| Crystal | Symmetry | Case | Functional | Remark | Result | experimental value |
|---|---|---|---|---|---|---|
| HfTiN | Cmmm | - | PBE | - | unit cell dimension a 7.036 angstrom; cell length b 7.544 angstrom; lattice parameter c 3.152 angstrom; density 9.543 g/cm³; mean nearest-neighbour (NN) spacing 2.140 angstrom; smallest interatomic separation 2.108 angstrom | - |
| HfZrC₂ | R-3m | - | r2SCAN | - | unit cell dimension a 3.306 angstrom; lattice parameter c 16.20 angstrom | - |
| CaO | I4/mmm | Na substitutional on Ca, doped at 1 in 16, biaxially strained by +3% in the (001) plane | PBE | - | unit cell dimension a 3.524 angstrom; lattice parameter c 4.743 angstrom; average bond length at the dopant site (6 nearest neighbors) 2.545 angstrom; change in cell volume per atom -0.152 % | - |
| FeB-type TiB | - | - | PBE | - | unit cell dimension a 6.115 angstrom; cell length b 3.053 angstrom; lattice parameter c 4.567 angstrom; density 4.572 g/cm³; mean nearest-neighbour (NN) spacing 2.083 angstrom; smallest interatomic separation 1.811 angstrom | a = 6.14, b = 3.06, c = 4.57 Å (polycrystal, Debye-Scherrer X-ray powder diffraction, on the paper's own axes), density 4.56 g/cm³ (orthorhombic, theoretical (X-ray) density) |
| CuMnAs | P4/nmm | - | PBEsol | not the ground state | unit cell dimension a 3.576 angstrom; lattice parameter c 6.355 angstrom; density 7.905 g/cm³; mean nearest-neighbour (NN) spacing 2.435 angstrom; smallest interatomic separation 2.395 angstrom | CuMnAs (P4/nmm): a = 3.82, c = 6.318 Å (film, X-ray diffraction) |
| rock-salt TiC | Fm-3m | Hf substituting for Ti, 1 in 16 | PBEsol | - | unit cell dimension a 4.316 angstrom; average bond length at the dopant site (6 nearest neighbors) 2.205 angstrom; change in cell volume per atom 1.605 % | - |
| InGaO₃ | R-3 | - | PBE | - | unit cell dimension a 5.305 angstrom; lattice parameter c 14.31 angstrom; density 6.642 g/cm³; mean nearest-neighbour (NN) spacing 2.013 angstrom; smallest interatomic separation 1.982 angstrom | - |
| Mg₃ZnO₄ | Cmmm | - | r2SCAN | - | unit cell dimension a 5.959 angstrom; cell length b 8.430 angstrom; lattice parameter c 2.985 angstrom | - |
| TiSiO₄ | P-6m2 | Al substitutional on Si, 1/6 substitution | LDA | - | unit cell dimension a 5.581 angstrom; lattice parameter c 9.080 angstrom; average bond length at the dopant site (4 nearest neighbors) 1.727 angstrom; change in cell volume per atom 1.776 % | - |
| PtTe | R-3m | Sb substituting for Te, under +1% of biaxial strain in the (0001) plane, 1 in 14 | PBEsol | - | unit cell dimension a 4.002 angstrom; lattice parameter c 19.55 angstrom; average bond length at the dopant site (3 nearest neighbors) 2.610 angstrom; change in cell volume per atom -0.379 % | - |
| GeSnO4 | Cmmm | - | r2SCAN | - | unit cell dimension a 6.428 angstrom; cell length b 6.544 angstrom; lattice parameter c 3.043 angstrom | - |
| LaIr₃ | C2/m | - | PBEsol | - | unit cell dimension a 9.258 angstrom; cell length b 5.345 angstrom; lattice parameter c 9.318 angstrom | - |
| RuPt | P-6m2 | - | r2SCAN | - | unit cell dimension a 2.754 angstrom; lattice parameter c 4.406 angstrom; density 16.99 g/cm³; mean nearest-neighbour (NN) spacing 2.717 angstrom; smallest interatomic separation 2.717 angstrom | - |
| Ba₂Ge | Pnma | Sr substitutional on Ba (4-fold site), 12.5% Sr doping | r2SCAN | - | unit cell dimension a 8.506 angstrom; cell length b 5.395 angstrom; lattice parameter c 10.01 angstrom; average bond length at the dopant site (4 nearest neighbors) 3.283 angstrom; change in cell volume per atom -1.623 % | - |
| ScInGaN3 | P3m1 | - | PBEsol | - | unit cell dimension a 3.164 angstrom; lattice parameter c 7.633 angstrom | - |
| HfPdNi₂Ge₂ | P4mm | - | PBEsol | - | unit cell dimension a 3.730 angstrom; lattice parameter c 6.225 angstrom | - |